Computed values

LDA gives the (100) facet of Te8Se [C2, monoclinic] (d_slab = 7.4 Å) an electron affinity χ of 4.32 eV.
HSE06@PBE gives a nanosheet of ordered MoSe1.5Te0.5 [Pmc21, orthorhombic] (1L) (remark: doubtful) an electron affinity χ of 3.18 eV.
optB88-vdW gives the (110) facet of monoclinic indium germanate (d_slab = 16.0 Å) an electron affinity χ of 6.30 eV.
PBEsol predicts that the (11-20) facet of La2IrAgSb2 [R3m, rhombohedral] (d_slab = 7.1 Å) has an electron affinity χ of 3.40 eV.
HSEsol gives a nanosheet of PbAs2Se2Te2 [R-3m, rhombohedral] (2 monolayers) an electron affinity χ of 4.60 eV.
PBEsol predicts that the (11-20) facet of CdZnSSe [P3m1, trigonal] (d_slab = 6.1 Å) has an electron affinity χ of 4.03 eV.
HSE06@PBE predicts that a nanosheet of Hf2ZrSe6 [C2/m, monoclinic] (1L) has an electron affinity χ of 4.66 eV.
PBE gives the (11-20) facet of KYF4 (potassium yttrium tetrafluoride) [R-3m, rhombohedral] (d_slab = 4.0 Å) an electron affinity χ of 1.32 eV.
rSCAN gives the (100) facet of InGaSTe [Pmn21, orthorhombic] (d_slab = 8.2 Å) an electron affinity χ of 5.00 eV.
PBE predicts that the (11-20) surface of K2ClBr [R-3m] (6.8 Å film) has an electron affinity χ of 1.62 eV.
As measured, the (10-10) surface of GaN (P63mc) has an electron affinity of 4.06 eV ((10-10) face, scanning tunnelling spectroscopy in vacuum). PW91 gives the (10-10) facet of hexagonal gallium nitride (d_slab = 5.6 Å) an electron affinity χ of 4.00 eV.
LDA predicts that the (11-20) surface of CdHgS2 [P3m1] (6.3 Å film) has an electron affinity χ of 4.38 eV.